| compound | space group | system | functional | formation energy [eV per atom] | experimental value |
|---|---|---|---|---|---|
| Ba2NdN2 | Immm, No. 71 | - | r2SCAN+rVV10 | -0.81 | - |
| PaPt2In | P2_1/m, No. 11 | - | r2SCAN | -0.92 | - |
| CrIr3 | P6_3/mmc, No. 194 | - | r2SCAN | -0.21 | - |
| AgSnSbTe3 | P3m1, No. 156 | - | r2SCAN | -0.14 | - |
| Ti9Si2C6 | P-31m, No. 162 | - | r2SCAN | -0.86 | - |
| NaCu3HfSnO6 | C2, No. 5 | - | r2SCAN | -1.81 | - |
| Sc2Hf5Ti2N10 | C2/m | - | r2SCAN | -1.96 | - |
| CaCdBe(SO4)F4 | I-4m2, No. 119 | - | HSEsol | -2.64 | - |
| D024 ThPd3 | - | - | r2SCAN | -0.95 | formation enthalpy = -344.4 kJ/mol, or -0.8924 eV/atom (high-temperature direct synthesis calorimetry) |
| LuCuS2 | P3m1, No. 156 | - | r2SCAN | -1.56 | - |
| Hg4SeS3 | P-43m, No. 215 | - | HSE06 | -0.26 | - |
| Fe9Zn | R-3m, No. 166 | - | r2SCAN | 0.01 | - |
| LiIrSn2 | P-3m1, No. 164 | - | r2SCAN+rVV10 | -0.26 | - |
| HfTa2P | Cmcm, No. 63 | - | r2SCAN | -0.80 | - |
| TaGa2Si | Cmmm, No. 65 | - | PBEsol | -0.03 | - |
| LiBa4BiTe3 | Pmmn, No. 59 | - | r2SCAN+rVV10 | -1.72 | - |
| Na2Ni7O14 | P-1, No. 2 | - | r2SCAN+U | -0.98 | - |
| Ca2O(O2) | P2/c, No. 13 | - | r2SCAN+rVV10 | -2.54 | - |
| Ti2MoB4C | R3m, No. 160 | nonmagnetic calculation | r2SCAN | -0.86 | - |
| LiMg7B16 | P6/mmm, No. 191 | - | r2SCAN | -0.17 | - |
| YSc15SnSi15O56 | P1, No. 1 | - | r2SCAN | -3.32 | - |
| KAgSnTe2 | Pnma, No. 62 | - | r2SCAN+rVV10 | -0.54 | - |
| CsAgZn12Al2 | Amm2, No. 38 | - | r2SCAN+rVV10 | 0.01 | - |
| TiWReAu | P4/nmm, No. 129 | - | r2SCAN | -0.28 | - |